We ran SevenNet-l3i5 (machine-learned potential) on NbVW2 in Cm, #8 and found that its isotropic aggregate VS is 2.005 km s⁻¹ and its Debye temperature from elastic constants is 268.5 K.
We ran SevenNet-l3i5 (machine-learned potential) on InGaAl2As2Sb2 in Pm, #6 and found that its bulk modulus B0 is 52 GPa.
We ran PBEsol+U on BaCaCr2O6 in P4/mmm, #123 (spins alternating (001) planes) and found that its electronic density of states near the Fermi level (within about 0.2 eV) is 0.480 states/eV per atom and its highest spin magnetic moment among all atomic sites is 2.089 μ_B.
We ran GGA-PBE on MgZn2O3 in P3m1 (+1.5% biaxial strain in the (0001) plane, other dimensions held) and found that its lowest ω_opt(Γ) (< 0 if imaginary) is 79.94 cm^-1.
We ran GGA-PBE on LuYAl2O6 in Imm2 and found that its hole eff. mass (directional harmonic avg.) is 1.039 m0, its VRH shear modulus G is 95.74 GPa, its isotropic Young's modulus in the Voigt–Reuss–Hill (VRH) scheme is 245.2 GPa, its Hill-averaged Poisson ratio is 0.281 and its longitudinal wave speed cL in a polycrystal is 6.865 km s⁻¹.
We ran GGA-PBEsol on LaYAl2O6 in R32, #155 and found that its unit cell dimension a is 5.315 angstrom, its c is 12.87 angstrom, its theoretical density is 5.980 g/cc, its mean nearest-neighbour (NN) spacing is 1.985 angstrom, its shortest Y–X distance (X in the first shell) is 2.275 angstrom and its maximum distance from Y to its first-shell neighbors is 2.275 angstrom.
We ran MACE-MPA-0 (machine-learned potential) on Ga5P2As2Sb in I-4m2, #119 and found that its ΔHf is -0.3 eV per atom.
We ran GGA-PBEsol on Ag5In3Sb4 in Pmm2, #25 (+1.6% biaxial strain in the (001) plane) and found that its electronic density of states near the Fermi level (within about 0.4 eV) is 0.379 states/eV per atom, its E_strained − E_unstrained is 2.336 meV atom⁻¹ and its average in-plane stress (σxx + σyy)/2 (tensile > 0) is 0.907 GPa.
We ran GGA-PBEsol on B2SbP in P-4m2, #115 and found that its elastic stiffness constant C33 is 258.1 GPa, its elastic stiffness constant C44 is 127.5 GPa, its Hill-averaged Poisson ratio is 0.170, its empirically estimated Vickers hardness is 16.84 GPa, its longitudinal wave speed cL in a polycrystal is 7.494 km s⁻¹ and its isotropic aggregate VS is 4.725 km s⁻¹.
We ran PET-OMat-S (machine-learned potential) on Fe3Co2Ni in P4/mmm, #123 and found that its VRH shear modulus G is 36.17 GPa, its isotropic Young's modulus in the Voigt–Reuss–Hill (VRH) scheme is 101.1 GPa, its elastic stiffness constant C11 is 171.7 GPa, its elastic stiffness constant C12 is 170.9 GPa, its elastic stiffness constant C13 is 150.7 GPa and its elastic stiffness constant C33 is 184.4 GPa.
We ran r²SCAN on Sn2SiC in R3m, #160 (remark: doubtful: it includes the strain energy of another functional's geometry) and found that its ΔHf is 0.6 eV per atom.
We ran PET-OMat-S (machine-learned potential) on CePd2Ga2 in P4/nmm (+1.5% biaxial strain in the (110) plane) and found that its atomic volume is 19 Å3/atom.
We ran GGA-PBE on Ca2Ni4Ag3 in Cmcm, #63 and found that its ΔHf is 0.0 eV per atom.
We ran GFN1-xTB (tight binding) on Ge3SiC in R3m (-3% uniaxial strain along [0001]) and found that its E_strained − E_unstrained is 8.304 meV atom⁻¹ and its longitudinal stress in uniaxial tension (+) or compression (−) is -4.559 GPa.
We ran r²SCAN on TaHfC in P3m1 and found that its atomic volume is 15 Å3/atom.
When TiBiRu2O6 in R3, #146 is calculated with vdW-DF-C09, the magnetic moment is 0.1 μB/atom.
We ran GGA-PBEsol on TlCuO in Cmme, #67 and found that its lowest ω_opt(Γ) (< 0 if imaginary) is -52.19 cm^-1.
When SbIn in C2/m, #12 is calculated with GGA-PBEsol (remark: doubtful), the avg. Fermi velocity vF is 11.60 10⁵ m/s.
We ran GGA-PBE on Ge11Sn in P3m1, #156 and found that its theoretical density is 5.106 g/cc, its mean nearest-neighbour (NN) spacing is 2.515 angstrom, its unit cell dimension a is 4.112 angstrom, its c is 20.38 angstrom and its mean Sn-site bond distance (CN = 4) is 2.619 angstrom.
We ran GGA-PBEsol on Ir3VO8 in Cmmm, #65 and found that its magnetic moment is 0.1 μB/atom.
When Sc3AlN4 in Cmmm, #65 is calculated with GGA-PBEsol, the lowest ω_opt(Γ) (< 0 if imaginary) is 177.9 cm^-1.
We ran PW91 on CoAg3 in Pmm2 (+3% uniaxial strain along [100], other dimensions held) and found that its magnetic moment is 0.4 μB/atom.
We ran GGA-PBE on AuCu2Sn in P-6m2, #187 (remark: doubtful: it includes the strain energy of another functional's geometry) and found that its ΔHf is 0.1 eV per atom.
We ran GGA-PBEsol on HfZr4O10 in I4/mmm, #139 (-1.5% biaxial strain in the (001) plane) and found that its hole eff. mass (directional harmonic avg.) is 0.726 m0, its E_strained − E_unstrained is 10.19 meV atom⁻¹ and its average in-plane stress (σxx + σyy)/2 (tensile > 0) is -9.864 GPa.
When W2NbCrN4 in P3m1, #156 (+1% biaxial strain in the (0001) plane) is calculated with PET-OMat-S (machine-learned potential), the E_strained − E_unstrained is 3.986 meV atom⁻¹ and the average in-plane stress (σxx + σyy)/2 (tensile > 0) is 6.200 GPa.
We ran GGA-PBEsol on TiWAs2 in Imm2, #44 (+0.5% biaxial strain in the (010) plane) and found that its E_strained − E_unstrained is 0.488 meV atom⁻¹ and its average in-plane stress (σxx + σyy)/2 (tensile > 0) is 1.087 GPa.
In the lab, unstrained ZrTiO4 (alloy, Pbcn) shows a band gap of 3.65 eV (diffuse reflectance at room temperature). When ZrTiO4 in I41/amd (+1% biaxial strain in the (100) plane) is calculated with GGA-PBE, the calculated E_gap is 3.3 eV.
We ran GGA-PBE on Ni2AgSn in F-43m, #216 and found that its ΔHf is 0.1 eV per atom.
As measured, unstrained Sr2Nb2O7 (Cmc21) has a volume of 13.58 Å³/atom (diffraction). We ran PET-OMAD-S (machine-learned potential) on layered perovskite Sr2Nb2O7 in Cmc21, #36 (-1.5% biaxial strain in the (100) plane) and found that its atomic volume is 13 Å3/atom.
When LaFeZn2 in P4/mmm, #123 is calculated with PET-OMat-S (machine-learned potential) (remark: not the ground state), the lowest ω_opt(Γ) (< 0 if imaginary) is 97.43 cm^-1.
When SnPtS4 in P2/m is calculated with HSE, the calculated E_gap is 1.7 eV.
We ran DFT-LDA on Al2TaCo3 in Cm, #8 and found that its magnetic moment is 0.0 μB/atom.